Simulation summary

According to PBEsol, rutile tin(IV) oxide in No. 136 (+0.8% uniaxial strain parallel to [110]) has an energy relative to the unstrained cell of 0.787 meV/atom and a uniaxial stress, positive in tension of 2.574 GPa.
According to PBEsol+D3(BJ), CsGaH4 in No. 216 has a lowest optical phonon at the zone centre (negative if imaginary) of 91.35 cm⁻¹, a mean electronic relative permittivity of 2.962, a long-wavelength refractive index (mean over directions) of 1.721 and a birefringence (extraordinary less ordinary index) of 0.000.
According to revTPSS, Nb2VRh in No. 123 ((001)-plane biaxial strain: +1.5%) has a density of states within about 0.2 eV of the Fermi level of 0.900 states/eV per atom, a mean Fermi velocity of 2.984 10⁵ m/s, an energy relative to the unstrained cell of 6.584 meV/atom and a mean in-plane stress, positive in tension of 4.575 GPa.
At the DD-RSH-CAM level, GeF4 (tetrafluorogermane) in No. 217 shows a theoretical smallest direct gap of 14.10 eV.
According to rev-vdW-DF2, AlB2N3 in No. 8 (at 7.5 gigapascals) has a theoretical band gap of 2.7 eV.
At the PET-OMAD-S (machine-learned potential) level, Pb4SnSe3Te2 in No. 160 (remark: without LO-TO splitting) shows a highest zone-center phonon frequency of 146 cm⁻¹.
According to PET-OMAD-S (machine-learned potential), BaNbNO2 in No. 99 (remark: without LO-TO splitting) has a highest zone-center phonon frequency of 716 cm⁻¹.
According to LDA, SiS2 in P3221 (at 4.5 GPa) (remark: without LO-TO splitting) has a highest zone-center phonon frequency of 559 cm⁻¹. In experiments on SiS2 (bulk chain structure of edge-sharing tetrahedra, Ibam) at ambient pressure, the highest zone-centre phonon is 630 cm⁻¹ (Raman).
According to HSEsol, BaMnP in No. 129 (remark: doubtful: it relaxed to a cell whose proportions differ from the given one's by over 8%) has a density of states within about 0.2 eV of the Fermi level of 0.171 states/eV per atom, a spin polarisation near the Fermi level of -74.51 % and a largest spin moment on one atom of 4.263 μB.
At the HSE06 level, YCu3Ga2 in No. 65 shows a formation energy of -0.4 eV per atom.
According to r²SCAN, ScGaN2 in No. 31 has a theoretical smallest direct gap of 3.035 eV.
According to PBEsol, BaSr3H4N4 in No. 44 has a volume of 15 Å³ per atom.
According to PBEsol, Nb2Mo4IrPt in No. 6 has a theoretical band gap of 0.0 eV.
According to PBEsol, NaBaSF in No. 129 (ε = +3.6% along [001], all other strain components zero) has a lowest optical phonon at the zone centre (negative if imaginary) of 59.83 cm⁻¹, a mean electronic relative permittivity of 3.785, a long-wavelength refractive index (mean over directions) of 1.945 and a birefringence (extraordinary less ordinary index) of -0.078.
At the PBEsol level, BeMg4Se3Te2 in No. 44 shows a mean electron effective mass of 0.20 electron masses.
At the rev-vdW-DF2 level, GeTe (germanium(II) telluride) in No. 36 (keeping the SiTe lattice) shows a density of states within about 0.2 eV of the Fermi level of 0.219 states/eV per atom and a mean Fermi velocity of 3.367 10⁵ m/s.